{"formula": "Cs5KTi2O7", "sg": "P21", "xc": "r²SCAN", "rigidity modulus [GPa]": 14, "Young's modulus E [GPa]": 37}
{"formula": "NiB4O7", "sg": "F-43m, #216", "xc": "r²SCAN+U", "rigidity modulus [GPa]": 85, "Young's modulus E [GPa]": 224}
{"formula": "Mg2LaLi", "sg": "P4/nmm, #129", "xc": "r²SCAN", "rigidity modulus [GPa]": 22, "Young's modulus E [GPa]": 54}
{"formula": "AgMg2Li", "sg": "Fm-3m, #225", "xc": "r²SCAN", "rigidity modulus [GPa]": 28, "Young's modulus E [GPa]": 71}
{"formula": "MnCr2C3", "sg": "P-62m, #189", "case": "no spin", "xc": "r²SCAN", "rigidity modulus [GPa]": 267, "Young's modulus E [GPa]": 646}
{"formula": "trirutile MgSb2O6", "xc": "r²SCAN", "rigidity modulus [GPa]": 107, "Young's modulus E [GPa]": 270}
{"formula": "ZrKS2", "sg": "R-3m, #166", "xc": "r²SCAN", "rigidity modulus [GPa]": 39, "Young's modulus E [GPa]": 96}
{"formula": "Nb2Ni", "sg": "Fmmm", "xc": "r²SCAN", "rigidity modulus [GPa]": 64, "Young's modulus E [GPa]": 173}
{"formula": "Hf8AgLaCa2Ba4O24", "sg": "Pm, #6", "xc": "r²SCAN", "rigidity modulus [GPa]": 89, "Young's modulus E [GPa]": 225}
{"formula": "Be2Si5N8", "sg": "P-42m", "xc": "r²SCAN", "rigidity modulus [GPa]": 170, "Young's modulus E [GPa]": 409}
{"formula": "Ac2MgCd3Al4", "sg": "P-4m2", "xc": "GGA-PBEsol", "rigidity modulus [GPa]": 42, "Young's modulus E [GPa]": 104}
{"formula": "PbK2TeCl2", "sg": "I4/mmm, #139", "xc": "r²SCAN+rVV10", "rigidity modulus [GPa]": 14.1, "Young's modulus E [GPa]": 36.2}
{"formula": "In3Y3Ca2Te8", "sg": "R-3m, #166", "xc": "r²SCAN", "rigidity modulus [GPa]": 21, "Young's modulus E [GPa]": 53}
{"formula": "CaZr2Ge2O6(BO3)2", "sg": "R-3", "xc": "r²SCAN", "rigidity modulus [GPa]": 78, "Young's modulus E [GPa]": 202}
{"formula": "BBi", "sg": "F-43m", "xc": "r²SCAN+rVV10", "rigidity modulus [GPa]": 67, "Young's modulus E [GPa]": 158}
{"formula": "Th3P4-type Zr3N4", "expt.": "Zr3N4 (Pnma): Young's modulus = 171.5 GPa (film, mean of five paired hardness and modulus readings)", "xc": "r²SCAN", "rigidity modulus [GPa]": 110, "Young's modulus E [GPa]": 278}